Calculated properties

compound  symmetry  system  experimental value  method  remark  atomic volume [Å^3/atom]
tetragonal NbTi2AlB  P4/mmm, No. 123  -  -  DFT-r2SCAN  -  15.7
orthorhombic Cs2PtCl2Br2  Pmm2, No. 25  ε_biax = -1% in the (001) plane  -  rev-vdW-DF2  -  38.5
rhombohedral Sc4S3  R-3m, No. 166  -  -  DFT (LDA)  -  17.8
monoclinic Fe3Pt6MnNi2  C2/m, No. 12  -  -  DFT-r2SCAN  not the ground state  13.8
Ba2Fe2OSe2F2  I4/mmm  -  volume = 19.08 Å³/atom (293 K, diffraction)  DFT-PBEsol  -  18.3
cubic Pd3In  Pm-3m, No. 221  uniaxially strained by +2% along [001]  -  optB88-vdW  -  16.7
orthorhombic Nb3In  Cmmm, No. 65  -  Nb3In (Pm-3n): volume = 18.64 Å³/atom (diffraction)  PET-OMat-S (machine-learned potential)  -  19.3
tetragonal CsMgAgTe2  I-4m2, No. 119  -  -  DFT-r2SCAN  -  34.0
rhombohedral LaInS2  R-3m, No. 166  -  -  HSE03  -  29.1
trigonal ZrVBr6  P-31m, No. 162  P = 3 GPa  -  r2SCAN+D3(BJ)-ATM  -  26.5
rhombohedral Be2Hg2Zn3Te7  R3m, No. 160  -  -  DFT-PBEsol  -  28.0
tetragonal ordered K0.75Rb0.25MgBi  I4mm, No. 107  -  -  DFT-PBEsol  -  33.6
monoclinic Nb5VMo2  C2, No. 5  -  -  DFT-PBEsol  -  16.4
Ba2MgS3  P-3m1  -  -  DFT-r2SCAN  -  27.3
monoclinic ordered CaHf0.5Zr0.5Sb0.5P1.5  Pm, No. 6  -  -  DFT-HSE06  -  22.7
trigonal ordered W0.5Mo0.5S1.75Se0.25  P3m1, No. 156  ε_biax = -0.75% in the (0001) plane  -  rVV10  -  18.7
hexagonal CaS  P63/mmc, No. 194  uniaxially strained by +0.5% along [11-20]  unstrained CaS (Fm-3m): volume = 23.03 Å³/atom (diffraction)  DFT-r2SCAN  -  23.6
tetragonal Mg2ZnO3  P4/nmm, No. 129  uniaxially strained by +1.5% along [100]  -  DFT-PBEsol  -  9.6
monoclinic CaAl2O4  P21/m, No. 11  ε_biax = +1.6% in the (001) plane  unstrained CaAl2O4 (P21/c): volume = 12.73 Å³/atom (diffraction)  DFT-r2SCAN  -  10.6
Ga2AlN3  I-4m2  -0.75% biaxial strain in the (110) plane  -  PBEsol+D3(BJ)  -  10.9
cubic Ba2TiFeO6  Fm-3m, No. 225  -  -  DFT-HSE06  -  12.5
rhombohedral GeH  R-3m, No. 166  -  -  r2SCAN+D3(BJ)  -  16.4
CaH2CdO2Cl2  P3m1  -  -  MACE-MPA-0+D3(BJ) (machine-learned potential)  -  15.5
orthorhombic Zr2MgIn  Pmmm, No. 47  -  -  DFT (LDA)  -  20.6
monoclinic Cd3Hg3Se2Te4  Cm, No. 8  uniaxially strained by +2.4% along [010]  -  DFT-r2SCAN  -  33.4
double perovskite MgLa2GeO6  -  -  -  DFT (LDA)  -  11.4
Fe2AlB2  Cmmm  -  volume = 9.28 Å³/atom (diffraction)  DFT-HSE06  -  9.1
monoclinic ordered Sn0.5SiGe1.5N4  Pm, No. 6  -  -  DFT-HSE06  -  12.3
tetragonal In2AlAsSb2  I-4m2, No. 119  -  -  rSCAN  -  31.0
chalcopyrite CuAlSe2  I-42d  -  volume = 21.54 Å³/atom (diffraction)  DFT (LDA)  -  20.7
2H-TaS2  -  -  volume = 19.18 Å³/atom (diffraction)  HSE06+D3(BJ)  -  18.0
orthorhombic TiW2MoS2Se6  Pmm2, No. 25  -  -  DFT (LDA)  -  18.9